Calculated properties

| formula | symmetry | case | method | remark | phonon-limited basal-plane resistivity at 300 K [μΩ cm] | c-axis resistivity due to electron-phonon scattering at 300 K [μΩ cm] | electron-phonon coupling constant λ | electronic MFP λ_e (T = 300 K) [nm] | observed |
|---|---|---|---|---|---|---|---|---|---|
| RhZn2Ga | P4/mmm | - | DFT (r2SCAN) | - | 22.72 | 20.66 | 0.884 | 4.008 | - |
| tetragonal CuMo2Ti3 | P4/mmm | - | DFT (r2SCAN) | - | 33.66 | 67.83 | 0.961 | 2.294 | - |
| α-Sc | - | - | DFT (r2SCAN) | - | 85.07 | 34.30 | 0.629 | 1.869 | resistivity = 70.9 μΩ cm (in the basal plane, 295 K, handbook value), resistivity = 26.9 μΩ cm (α, single crystal, along c, 298 K) |
| V4AuSnC2 | P-6m2 | - | DFT (r2SCAN) | - | 38.12 | 195.7 | 0.549 | 2.928 | - |
| Au2B | P63/mmc | on the lattice of Pt2B | DFT (r2SCAN) | - | 10.52 | 8.882 | 0.454 | 9.694 | - |
| tetragonal AgCu3 | I4/mmm | - | DFT-PBEsol | - | 2.132 | 1.979 | 0.139 | 36.44 | - |
| hexagonal Ag6InSn | P-6m2 | - | DFT (r2SCAN) | - | 9.452 | 7.917 | 0.364 | 13.35 | - |
| hexagonal AuN2Ti3 | P6_3/mmc | - | DFT (r2SCAN) | - | 40.39 | 47.41 | 0.703 | 2.909 | - |
| rhombohedral GeSc2Se | R-3m | lattice fixed to that of Sc2GeS | DFT (r2SCAN) | - | 18.25 | 20.65 | 0.130 | 20.45 | - |
| hexagonal Ag3Ga | P-6m2 | lattice fixed to that of AuAg3 | DFT-PBEsol | - | 6.091 | 5.178 | 0.322 | 20.84 | - |
| hexagonal MoSiTi | P-62m | - | DFT (r2SCAN) | doubtful | 260.0 | 80.39 | 1.357 | 1.100 | - |
| hexagonal MoN | P6_3/mmc | under 4.5 GPa pressure | DFT-PBEsol | - | 10.41 | 40.19 | 0.610 | 5.780 | - |
| Hf2ZnCd | P4/mmm | on the lattice of Hf2ZnIn | DFT-PBEsol | - | 21.30 | 48.95 | 0.638 | 4.291 | - |
| tetragonal CuRu2 | I4/mmm | - | DFT-PBEsol | - | 5.729 | 10.56 | 0.279 | 11.01 | - |
| rhombohedral AgCaGaPd | R3m | lattice fixed to that of CaPdCuGa | DFT-PBEsol | - | 20.04 | 81.74 | 1.023 | 3.806 | - |
| TaV | P4/mmm | 3 + 3 superlattice | DFT (r2SCAN) | - | 26.84 | 51.08 | 1.276 | 1.899 | Ta0.5V0.5 (alloy, Im-3m): electron–phonon coupling constant = 0.558 (by McMillan's formula, McMillan formula) |